First-principles data

Formula, Symmetry, Case, lab value, Method, Volume [Å³ per atom]
ZnTi4C2P, P-6m2, -, -, HSE, 13
PdLaSi, P-6m2, uniaxial strain ε = +2.4% along [1-100], -, r2SCAN-L, 23
Ti2WNi, P4/mmm, -, -, HSE, 15
CsBrF6, R-3m, +1.5% biaxial strain in the (11-20) plane, unstrained CsBrF6 (R-3): volume = 17.48 Å³/atom (diffraction), SG4, 21